tetragonal InBSb2 [P-4m2] by DFT-PBE => atomic volume 27.1 A^3/atom
Si2CGe [P-4m2] by DFT-PBE => atomic volume 15.3 A^3/atom
CaCu5-type SrCu5, +3% biaxial strain in the (0001) plane by DFT-r2SCAN => atomic volume 16.3 A^3/atom [expt.: unstrained SrCu5 (P6/mmm): volume = 16.21 Å³/atom (diffraction)]
rock-salt PbTe [Fm-3m] by DFT (LDA) => atomic volume 32.7 A^3/atom [expt.: volume = 33.36 Å³/atom (120 K, diffraction)]
cubic potassium hexachlorotungstate(IV) [Fm-3m], at 1 GPa by SevenNet-l3i5 (machine-learned potential) => atomic volume 26.4 A^3/atom
cubic ordered Ba0.5Sr0.5TiO3 [Fm-3m], -3% uniaxial strain along [001] by CHGNet 0.3.0 (machine-learned potential) => atomic volume 12.6 A^3/atom
Ag [Fm-3m] by DFT-r2SCAN => atomic volume 17.3 A^3/atom [expt.: volume = 17.06 Å³/atom (diffraction)]
rhombohedral Sb2Se2Te [R3m], -1.5% biaxial strain in the (0001) plane by PET-MAD-S 1.6+D3(BJ) (machine-learned potential) => atomic volume 28.5 A^3/atom [expt.: unstrained Sb2Se2Te (R3m): volume = 28.79 Å³/atom (diffraction)]
wurtzite aluminum nitride, -2.4% biaxial strain in the (0001) plane by MEAM (force field) => atomic volume 10.2 A^3/atom [expt.: unstrained AlN (P63mc): volume = 10.43 Å³/atom (diffraction)]
zinc-blende ZnSe [F-43m] by r2SCAN+D3(BJ)+SOC => atomic volume 22.4 A^3/atom [expt.: volume = 22.55 Å³/atom (diffraction)]
cubic FeCo2Si [Fm-3m] by DFT-PBE => atomic volume 11.2 A^3/atom
rhombohedral Lu2Co17B3 [R-3m] by DFT-PBE => atomic volume 11.7 A^3/atom
rhombohedral InB3N2As2 [R3m], at 16 GPa by DFT-r2SCAN => atomic volume 11.3 A^3/atom
Sr3Fe2TeO9 [P-3m1] by PBE+U => atomic volume 12.8 A^3/atom
Cu3In2AlO6 [C2/m] by DFT-PBEsol => atomic volume 12.4 A^3/atom
trigonal ordered InP0.5Sb0.5 [P3m1], +1% biaxial strain in the (0001) plane by MACE-MPA-0 (machine-learned potential) => atomic volume 31.6 A^3/atom